Calculated properties

[PBE+D3(BJ)] Ti₂Te₂P in R3̄m, rhombohedral, 2D sheet, 1 monolayer: cleavage energy E_cl = 0.64 J/m2
[GGA-PBEsol] ZrTiSi₂ in Pmn2₁, orthorhombic, (010) surface plane, film thickness 6.7 Å: E_surf = 2.64 J/m2
[PET-OMat-S (machine-learned potential)] B1 LiCl, (001) surface plane, film thickness 12.9 Å: E_surf = 0.12 J/m2
[GGA-PBE] ScInN2 in Pmmn, (010) surface, 9.1 Å film: theoretical E_g = 1.24 eV
[HSE06@PBE] SbPbAsO₆ in P312, trigonal, (112̄0) surface plane, film thickness 10.4 Å: theoretical E_g = 4.04 eV
[SevenNet-0 (machine-learned potential)] 2H-SiC in P6₃mc, hexagonal, neutral C vacancy, in-plane strain: +1.5% biaxial, plane: (0001), cell size: 36 atoms, μ_C at the C-rich limit: E_form = 3.21 eV
[GGA-PBE] wurtzite GaP, biaxially strained by -1.5% in the (0001) plane: theoretical largest eigenvalue gap in the neighborhood of the Fermi level = 1.385 eV, theoretical electronic gap between occupied and empty levels = 1.385 eV; vs lab value: GaP (P63mc): band gap 2.19 eV (nanostructure, film, 10 K, photoluminescence excitation)
[GGA-PBE] LiAlS₂ in P3m1, trigonal, neutral Al on the S site (next to 3 Al and 1 Li), 36-atom supercell: net magnetic moment of the simulation cell (spin only) = 1 Bohr magnetons, max. atomic spin moment m_s = 0.128 Bohr magnetons
[GGA-PBE] Mg₅Zn₃O₈ in R3m, rhombohedral, F-on-O substitution (site 3 of 8), doped with 12.5% fluorine: theoretical electronic gap between occupied and empty levels = 0.000 eV
[GGA-PBE] GaAlAs₂ in C2, monoclinic, (100) surface plane, film thickness 20.3 Å: electron affinity (EA) = 4.11 eV
[PBEsol+D3(BJ)] BiSbTe₃ in C2/m, monoclinic, neutral Bi on the Sb site, 30-atom supercell, referenced to the pure elements: E_form = -0.25 eV
[r²SCAN] TiSiO4 in Cmmm, (100) surface, 6.3 Å film: electron affinity (EA) = 4.53 eV
[GGA-PBE] ScCdInO₄ in R3m, rhombohedral, (112̄0) surface plane, film thickness 5.2 Å: E_surf = 0.98 J/m2
[GGA-PBEsol] CoAl2O4 in Fd-3m, neutral Co-on-Al antisite, 28-atom cell, from the pure elements: E_form = 4.74 eV
[PET-OMat-S (machine-learned potential)] ThCr2Si2-type SrCo₂P₂ in I4/mmm, tetragonal, (101) surface plane, film thickness 7.1 Å: E_surf = 1.06 J/m2
[GGA-PBE] rutile SnO2 in P42/mnm, Si substituting for Sn, 1 in 8 (remark: doubtful: it includes the strain energy of another functional's geometry): energy of substitution = -2.29 eV
[GGA-PBEsol] WMo₃N₂ in Imm2, orthorhombic, (100) surface plane, film thickness 4.2 Å (remark: doubtful): electronic DOS in a window of about ±0.2 eV centered on the Fermi energy = 0.923 states/eV per atom
[GGA-PBE] RuRh in R3̄m, rhombohedral, (112̄0) surface plane, film thickness 6.7 Å: electronic DOS in a window of about ±0.2 eV centered on the Fermi energy = 1.597 states/eV per atom
[optB88-vdW] W2Mo in I4/mmm, (001) surface, 18.9 Å film: E_surf = 4.13 J/m2
[GGA-PBEsol] WMoGeSi₃ in Amm2, orthorhombic, neutral Mo on the Ge site, 36-atom supercell (remark: doubtful): electronic DOS in a window of about ±0.4 eV centered on the Fermi energy = 0.285 states/eV per atom
[HSE06@PBE] wurtzite ZnS in P63mc, (10-10) surface, 9.8 Å film: valence band maximum below the vacuum level = 6.79 eV; vs lab value: ZnS (phase not stated): ionisation energy 7.5 eV (photothreshold)
[r²SCAN] orthorhombic Bi2Se3 in Pnma, (100) surface, 5.8 Å film: electron affinity (EA) = 4.45 eV
[DFT-LDA] PbSnSSe in R3m, neutral H interstitial, 28-atom cell, from the pure elements (remark: doubtful: it includes the strain energy of another functional's geometry): E_form = 0.53 eV
[DFT-LDA] Ni₂GeSi in P2₁/m, monoclinic, (010) surface plane, film thickness 10.1 Å: electronic DOS in a window of about ±0.2 eV centered on the Fermi energy = 0.389 states/eV per atom
[PBE+D3(BJ)] CuSnO₂ in P4mm, tetragonal, 2D sheet, 1 monolayer: cleavage energy E_cl = 0.36 J/m2
[HSEsol] rock-salt PbSe in Fm-3m, neutral Se vacancy, 32-atom cell: net magnetic moment of the simulation cell (spin only) = 0.000 Bohr magnetons, max. atomic spin moment m_s = 0.000 Bohr magnetons
[RPBE] TiTaAl₄ in Amm2, orthorhombic: electronic DOS in a window of about ±0.4 eV centered on the Fermi energy = 0.438 states/eV per atom
[GGA-PBEsol] Ag2In5 in C2/m, (001) surface, 21.3 Å film: mean NN distance = 2.969 Å, film thickness t from the outermost nuclear positions = 20.35 Å, smallest interatomic separation = 2.853 Å
[GGA-PBEsol] Pb₂CdHg₃Se₂Te₄ in Cm, monoclinic: cell volume per atom = 32.4 Å³/atom
[optB88-vdW] WS2 in P63/mmc, sheet, 2 layers: electron affinity (EA) = 4.17 eV; vs lab value: WS2 (R3m): electron affinity 3.62 eV (film, 1 layer, inverse photoemission with UPS)
[AM05] hexagonal Mg₃BN₃, Si-on-B substitution, 1/8 substitution (remark: doubtful: the moment doesn't fit the electron count, so bands are partly filled on this k-mesh): net magnetic moment of the simulation cell (spin only) = 0.779 Bohr magnetons, max. atomic spin moment m_s = 0.108 Bohr magnetons
[SevenNet-0 (machine-learned potential)] WMoSi₄ in C2/m, monoclinic, (100) surface plane, film thickness 11.7 Å: E_surf = 1.18 J/m2